First-principles data

When orthorhombic PtSnO [Pca2₁] is calculated with MACE-MPA-0 (machine-learned potential), the G_Hill is 39.12 GPa, the isotropic Young's modulus in the Voigt–Reuss–Hill (VRH) scheme is 106.1 GPa, the highest Gamma-point phonon wavenumber of the calculated cell is 411.3 cm-1, the Hill-averaged Poisson ratio is 0.356, the polycrystalline longitudinal elastic wave velocity vl is 3.983 km s⁻¹ and the isotropic aggregate VS is 1.885 km s⁻¹.

When tetragonal ZrIn₃ [I4/mmm] is calculated with r²SCAN, the volume is 22.3 Å^3/atom.

We ran PET-MAD-S 1.6 (machine-learned potential) on triclinic Cu₂InAlS₂Te₂ [P1] and found that its ΔEf is -0.58 eV atom⁻¹.

When an ultrathin sheet of PbAt₂ (double layer, interlayer rotation 180°, At–At eclipsed across the interface) is calculated with TPSS, the IP is 5.74 eV.

We ran r²SCAN on tetragonal BaPdRuGe₂ [I4̄m2] and found that its reflectivity at 589 nm is 45.59 %, its real part of the complex refractive index at 589 nm is 2.805, its 589 nm extinction coefficient is 2.478, its real part of the complex refractive index at 193 nm is 1.634 and its 193 nm extinction coefficient is 1.569.

Measurements on Zr2Fe (I4/mcm) find a volume of 19.01 Å³/atom (diffraction). We ran GGA-PBEsol on tetragonal Zr₂Fe [I4/mmm] and found that its volume is 17.5 Å^3/atom.

When MgCdTe2 [P4/mmm] (1 + 1 superlattice) is calculated with r²SCAN-L, the calculated band gap is 0.00 eV.

When monoclinic Sn₂CdGeSeSTe₂ [Pm] (superlattice, 2/2 stacking) is calculated with r²SCAN+rVV10, the volume is 27.3 Å^3/atom.

We ran HSE06 on cubic Be₄CoAl [F4̄3m] and found that its strong optical absorption onset E_onset at 10 μm⁻¹ is 1.197 eV, its reflectivity at 589 nm is 47.77 %, its real part of the complex refractive index at 589 nm is 4.416, its 589 nm extinction coefficient is 2.119, its real part of the complex refractive index at 193 nm is 2.009 and its 193 nm extinction coefficient is 2.580.

Experimentally, WIr (Pmma) has a = 4.452, b = 2.76, c = 4.811 Å (diffraction, on the paper's own axes). We ran r²SCAN on B19 WIr [Pmma] and found that its unit-cell parameter a is 4.465 Å, its unit cell dimension b is 2.771 Å, its lattice parameter c is 4.834 Å, its crystal density is 20.88 g/cm3, its mean nearest-neighbor separation is 2.725 Å and its average bond length from Ir to its 12 closest atoms is 2.768 Å.

We ran TASK on trigonal Ni₂TeSe₃S₃ [P3̄1m] (superlattice, 2/2 stacking) and found that its density of states within about 0.4 eV of the Fermi energy is 0.566 states/eV per atom.

When cubic Ti₃Pb [Pm3̄n] is calculated with MACE-MPA-0 (machine-learned potential), the compression modulus is 106 GPa.